First-principles data

alpha-V<sub>2</sub>Zn<sub>3</sub>O<sub>8</sub> was studied in HISS, where its calculated largest energy gap near the Fermi level equals 5.292 eV and its calculated HOMO-LUMO gap equals 5.292 eV. In the lab, it shows a band gap of 2.96 eV (powder, UV-vis absorption edge with integrating sphere).
Y substituting for V in tetragonal zircon BiVO4 (I41/amd) (1 in 6) was studied in DD-PBE0, where its calculated largest energy gap near the Fermi level equals 2.436 eV and its calculated HOMO-LUMO gap equals 0.000 eV.
The (010) surface of In2PSb (Ima2) (11.0 Å film) was studied in HISS+SOC, where its calculated band gap equals 1.2 eV.
PdB<sub>11</sub>Si<sub>4</sub> (P1) (far pair) was studied in DFT-r2SCAN (remark: doubtful: the reference from which the result counts may be unsound), where its energy change ΔE on forming the pair from isolated defects equals -2.050 eV.
the TaKO<sub>3</sub> (11-20) surface (R-3) (5.4 Å film) was studied in rev-vdW-DF2, where its EA equals 1.9 eV.
Within DFT-r2SCAN, the (11-20) surface of PdSe (R3m) (10.6 Å film) is found to have an average nearest-neighbor distance of 2.506 angstrom, a film thickness (nucleus to nucleus) of 9.138 angstrom and a closest atom–atom distance of 2.478 angstrom.
Within DFT-r2SCAN, Mn substituting for Mo in wolframite-type MgMoO4 (P2/c) (1 in 4) is found to have a unit cell dimension a of 4.661 angstrom, a lattice parameter b of 5.637 angstrom, a unit cell dimension c of 4.846 angstrom, an avg. dopant–NN distance (4 neighbors) of 1.753 angstrom and a volumetric strain based on volume per atom of -2.297 %.
Within optB88-vdW, HfMoN (P4/nmm) (remark: doubtful: it includes the strain energy of another functional's geometry) is found to have a formation energy from the elements of -1.4 eV atom⁻¹.
AlB2-type TaB<sub>2</sub> (P6/mmm) was studied in DFT-r2SCAN, where its DOS within ~0.4 eV of E<sub>F</sub> equals 0.309 states/eV per atom.
Within DFT-r2SCAN, the (001) surface of RuPt2 (I4/mmm) (17.5 Å film) is found to have a surface formation energy of 1.8 J/m^2.
The (110) surface of MgZrNi2 (Fm-3m) (4.4 Å film) was studied in PBEsol+DMFT, where its calculated band gap equals 0.0 eV.
Within DFT-PBEsol, ScAsO4 (Cmcm) is found to have a B<sub>0</sub> of 81 GPa.